Simulation summary

At the rev-vdW-DF2 level, monoclinic HfH$_2$Te$_2$ [C2/m, No. 12] shows a heat of formation of -0.5 eV atom⁻¹.

At the HSE06 level, orthorhombic AgMnTiS$_4$ [Imma, No. 74] shows a density of states within about 0.4 eV of the Fermi energy of 0.215 states/eV per atom and a largest single-site spin moment (m$_{max}$) of 3.826 μ_B.

At the r2SCAN level, monoclinic Ti$_5$Mo$_3$C$_2$N$_2$ [C2, No. 5] shows a heat of formation of -0.8 eV atom⁻¹.

At the HSE06 level, hexagonal Ti$_2$CuAl$_3$ [P6$_3$/mmc, No. 194] (under +2.4% shear between [11$\bar{2}$0] and [0001]) shows a net magnetic moment μ of 0.3 μB per atom.

At the r²SCAN+D3(BJ) level, monoclinic C$_4$H$_{10}$F$_4$GeS$_2$ [P2$_1$/c, No. 14] (3 GPa) shows a lattice parameter a of 6.657 Å, a lattice parameter b of 10.86 Å, a unit cell dimension c of 11.31 Å, a mass per unit volume of 2.433 g/cm³, a ⟨d$_{NN}$⟩ of 1.317 Å and a minimum first-shell distance around C of 1.081 Å. When C4H10F4GeS2 (P21/c) is measured, a = 7.115, b = 11.182 Å (single crystal, 120 K, single-crystal X-ray diffraction, on the paper's own axes).

At the PBE0 level, monoclinic Mn$_3$FeGe$_2$F$_{12}$ [C2, No. 5] shows a largest single-site spin moment (m$_{max}$) of 4.377 μ_B.

According to PET-OMAD-S (machine-learned potential), orthorhombic GeSc$_2$S$_2$Te$_2$ [Imm2, No. 44] (remark: without LO-TO splitting) has a highest optical phonon frequency at Γ of 288 cm-1.

According to r²SCANh+SOC, hexagonal KNbS$_2$ [P$\bar{6}$m2, No. 187] has a theoretical band gap of 1.4 eV.

At the vdW-DF-cx level, monoclinic In$_8$N$_4$P$_2$SbAs [Cm, No. 8] shows a density of states within about 0.4 eV of the Fermi energy of 0.129 states/eV per atom.

According to HSE06, CdO [P63mc] (at 4 GPa) has a theoretical band gap of 1.0 eV. Experiment gives CdO (Fm-3m) at ambient pressure an optical gap of 2.5 eV.

According to PBEsol, hexagonal KSnAs [P6$_3$mc, No. 186] has an average electron effective mass of 0.10 m_e.

According to MACE-MPA-0 (machine-learned potential), La3HgO [Pm-3m] has a polycrystalline P-wave velocity of 3.568 km s⁻¹, a polycrystalline shear wave velocity of 1.848 km s⁻¹ and a Debye temperature (elastic) of 209.4 K.